| Crystal | Space group | System | Functional | Remark | Result | experiment |
|---|---|---|---|---|---|---|
| AgCdInMgS<sub>4</sub> | Cm | - | TPSS | - | optical transition energy (median) 5.469 eV | - |
| CaLaTe<sub>4</sub>Y<sub>2</sub> | P2/m | +1.6% uniaxial strain along [001] | DFT-PBEsol | - | theoretical E<sub>g</sub> 0.0 eV | - |
| FeHfIr<sub>2</sub> | P4/mmm | - | DFT-PBEsol | - | bulk modulus B<sub>0</sub> 248 GPa | - |
| As<sub>2</sub>CoU | P4/nmm | - | DFT (LDA) | doubtful | total magnetic moment per atom 0.0 μ_B/atom | net moment = 0.45 μB/atom (roughly) |